* Cu4AlTa [F-43m]: EAM (force field) (remark: without LO-TO splitting) top zone-centre optical mode 370 cm⁻¹
* CsCuC2 [P4/mmm]: PET-OMat-S (machine-learned potential) (remark: without LO-TO splitting) top zone-centre optical mode 1951 cm⁻¹ [lab value: CsCuC2 (P42/mmc): highest zone-centre phonon = 1945 cm⁻¹ (powder, Raman)]
* Ta2ZrC2 [Immm]: PET-OMAD-S (machine-learned potential) (remark: without LO-TO splitting) top zone-centre optical mode 654 cm⁻¹
* LuYO2H2 [P-4m2]: DFT-PBEsol (remark: without LO-TO splitting) top zone-centre optical mode 1175 cm⁻¹